First-principles data

1. Cl4PbTe (I4/m): HSE06 calculated direct gap E_g^dir 2.19 eV
2. LiCaB (Pnma): r²SCAN heat of formation 0.0 eV per atom
3. Ba2GeSe4 (P21/m): r2SCAN+rVV10 volume 31 Å3/atom [measured: volume 30.72 Å³/atom (diffraction)]
4. AgGe2Tm2 (P4/mbm): a learned potential, at 300 K with vibrations, on a structure that the potential relaxed and DFT didn't mean atomic volume at room temperature from a machine-learned force field with lattice vibrations 20.75 Å3/atom